DFT results

Calculations on cubic titanium hydride with PBE yield a cell volume per atom of 7.2 Å3/atom. As measured, it has a volume of 7.25 Å³/atom (diffraction). With LDA, we obtain for a nanosheet of niobium diselenide (space group P6$_{3}$/mmc) (number of layers: 1) a WF of 5.77 eV. Experiment gives NbSe2 (P63/mmc) a work function of 5.9 eV. With WC, we obtain for TiPtSi$_{2}$ (space group Pmn2$_{1}$) a density of states N(E) averaged over approximately E$_{F}$ ± 0.2 eV of 0.376 states/eV per atom. With PBEsol, we obtain for GaAl$_{4}$P$_{3}$As$_{2}$ (space group R3m) (remark: without LO-TO splitting) a highest-frequency Γ mode without LO–TO splitting of 451 cm-1. With PET-OMat-S (machine-learned potential), we obtain for a (111) slab of nickel diarsenide (space group Fm-3m) (film thickness 10.2 Å) a surface formation energy of 0.50 J/m2. With PBE, we obtain for a (11-20) slab of O3-NaTiO$_{2}$ (film thickness 4.5 Å) a mean nearest-neighbour distance of 2.055 Å, a vertical distance between the film's topmost and bottommost nuclei of 3.410 Å and a shortest interatomic distance of 1.912 Å. Calculations on a (110) slab of B1 lanthanum monoselenide (film thickness 12.8 Å) with rev-vdW-DF2 (remark: doubtful: it includes the strain energy of another functional's geometry) yield a surface formation energy of 1.07 J/m2. Calculations on a (11-20) slab of CdZnTe$_{2}$ (space group P3m1) (film thickness 6.8 Å) with HSE06@PBE yield an electron affinity χ of 3.37 eV. Calculations on a (010) slab of In$_{2}$GaP$_{2}$As (space group Imm2) (film thickness 12.3 Å) with PBE (remark: doubtful: it includes the strain energy of another functional's geometry) yield a surface formation energy of 0.62 J/m2. With LDA, we obtain for LaCo3Ni2 (space group Cmmm) a net spin moment of 0.79 μB/atom. With PBEsol, we obtain for a neutral Zn-site vacancy (V$_\text{Zn}$) in ThCr2Si2-type BaZn$_{2}$P$_{2}$ (relative to the pure elements, supercell of 25 atoms) an energy of formation of 1.74 eV. With PBE, we obtain for Zn substituting for Al in SiAl2 (space group I4/mmm) (1 in 18) (remark: doubtful: the k-mesh, or the interpolation on it, may be too coarse) a substitutional energy of 0.16 eV.